Simulation summary

compound & space group & theory & B_0 [GPa] & measured \\
\hline
Li2Mn4FeAlO8 & Cc, no. 9 & r2SCAN+U & 100 & - \\
CoCr3Te6 & P-31m & r2SCAN & 42 & - \\
CaCd7Al4As4S8 & R3m, no. 160 & r2SCAN+rVV10 & 65 & - \\
TaNiAs & Pnma, no. 62 & r2SCAN & 208 & - \\
Sr4HfTiO8 & Pbam & r2SCAN & 123 & - \\
AgMg2F6 & C2/m, no. 12 & r2SCAN & 84 & - \\
zinc-blende lithium bromide & - & r2SCAN+rVV10 & 22 & LiBr (Fm-3m): bulk modulus = 23.5 GPa (ultrasonic) \\
TiFe2 & I4/mmm & r2SCAN & 132 & TiFe2 (P63/mmc): bulk modulus = 193 GPa (powder, energy-dispersive XRD in diamond anvil cell) \\
Ti2VN3 & P2/c & r2SCAN & 277 & - \\
Lu5ZrMnCo9Si2 & P3m1 & r2SCAN & 133 & - \\
SrSn2As2 & R-3m, no. 166 & r2SCAN & 44 & - \\
Li2RuTaO6 & Pc, no. 7 & r2SCAN & 143 & - \\